First-principles data

1. AlTaSe₂Te₂, 2D slab: DFT (PBE) calculated E_gap 0.00 eV
2. SnPtS4 (P2/m), -1.5% biaxial strain in the (001) plane: GW (G0W0 from PBE) (remark: doubtful: the k-points may have missed a band edge, or a crossing of bands) calculated E_gap 1.43 eV
3. Li7TaO6 (R3): PBE0@PBE calculated E_gap 7.10 eV
4. monoclinic MgSiO₃ (C2/m), under biaxial strain of -3% in the (100) plane: PBE0@PBE calculated E_gap 7.90 eV [measured: unstrained MgSiO3 (enstatite, Pbca): band gap 8.8 eV (300 K, normal-incidence specular reflectance)]
5. trigonal GaAl₂As₃ (P3m1): HSE06@PBE calculated E_gap 1.67 eV
6. rhombohedral MgS₂ (R3̄m), [0001]–[11̄00] shear strain: +1.5%: r2SCAN meta-GGA calculated E_gap 1.40 eV
7. PbFCl-type LaSF: GW (G0W0 from PBE) calculated E_gap 2.67 eV [measured: band gap 2.71 eV (powder, diffuse reflectance)]
8. rhombohedral TlBPAs (R3m), under biaxial strain of -3% in the (112̄0) plane: DFT (PBE) calculated E_gap 0.00 eV
9. Sr2ZnWO6 (Fm-3m), at 2 GPa: HSE06@PBE calculated E_gap 4.81 eV
10. trigonal ordered MoSe₀.₅Te₁.₅ (P3m1): HSE06@PBE calculated E_gap 1.01 eV
11. tetragonal LiInO₂, under biaxial strain of -1.2% in the (001) plane: HSE06@PBE calculated E_gap 3.29 eV [measured: unstrained LiInO2 (tetragonal, I41/amd): band gap 4.0 eV (powder, UV-vis diffuse reflectance)]
12. rhombohedral ordered Cd₀.₅Zn₀.₅O (R3m), under biaxial strain of -1% in the (0001) plane: r²SCAN+rVV10 calculated E_gap 0.27 eV
13. orthorhombic ordered Mg₀.₅Zn₀.₅F₂ (Cmmm), +1.6% strain along [010], no Poisson relaxation: HSE06@PBE calculated E_gap 7.66 eV
14. MnBi₂S₂Te₂, 2D slab: HSE06 hybrid DFT calculated E_gap 1.09 eV
15. SnZnS2, sheet: PBE0@PBE calculated E_gap 3.10 eV
16. monoclinic ordered In₀.₅Ga₀.₅N (Cm), uniaxial strain ∥ [100]: +0.8%: PBE0@PBE calculated E_gap 1.89 eV [measured: In0.5Ga0.5N (alloy, wurtzite, P63mc): band gap 1.75 eV (film, 295 K, optical absorption)]
17. orthorhombic ordered Ge₀.₂₅Si₀.₇₅ (Fmm2), uniaxial strain ∥ [001]: -0.5%: HSE06 hybrid DFT calculated E_gap 0.65 eV
18. orthorhombic ordered In₀.₆Ga₀.₄P₀.₂As₀.₈ (Imm2), [001]–[010] shear strain: +6.75%: DFT (PBE) (remark: doubtful: the gap is so narrow that the bands may be crossed or inverted) calculated E_gap 0.05 eV
19. tetragonal SrMgNi₄O₈ (I4̄m2), ↑↓↑↓ spin stacking of (110) planes: PBEsol+U calculated E_gap 1.14 eV
20. 2H-SnS₂ (P3̄m1), under biaxial strain of -3.6% in the (0001) plane: GW (G0W0 from PBE) calculated E_gap 2.13 eV [measured: unstrained SnS2 (P-3m1): band gap 2.2 eV (298 K, direct)]
21. wurtzite AlN (P63mc), on the lattice of GaN: DFT (PBE) calculated E_gap 3.26 eV [measured: unstrained AlN (P63mc): band gap 6.1 eV (direct)]
22. rhombohedral NiO (R3̄m): DFT-LDA calculated E_gap 0.60 eV [measured: band gap 4.0 eV (powder, O K-edge x-ray emission and absorption)]
23. SrPb2Zr2Nb2O12 (R-3m): HSE06@PBE calculated E_gap 4.12 eV
24. trigonal ordered InTe₀.₂₅Se₀.₂₅S₀.₅ (P3m1): HSE06@PBE calculated E_gap 0.70 eV
25. orthorhombic NiSb₂ (Pnnm): r2SCAN meta-GGA calculated E_gap 0.00 eV
26. dolomite CaMgC2O6 (R-3): r2SCAN meta-GGA calculated E_gap 5.79 eV
27. trigonal LaYO₃ (P3m1): PBE0 calculated E_gap 6.34 eV
28. BaSr2Sn3O9 (P4/mmm), +3% biaxial strain in the (001) plane: HSE06@PBE calculated E_gap 2.35 eV
29. rhombohedral AlBN₂ (R3m): DFT (PBEsol) calculated E_gap 2.98 eV
30. SnZnSSe, 2D slab, in-plane uniaxial ε = -1%, ⊥ shortest lattice translation: HSE06 hybrid DFT calculated E_gap 0.66 eV
31. orthorhombic ordered Sc₀.₆Al₀.₂Ga₀.₂N (Imm2), ε_biax = +2.25% in the (010) plane, all other strains zero: DFT (PBE) calculated E_gap 0.86 eV
32. tetragonal Y₂MnIrPb₂ (P4̄m2): r2SCAN meta-GGA calculated E_gap 0.00 eV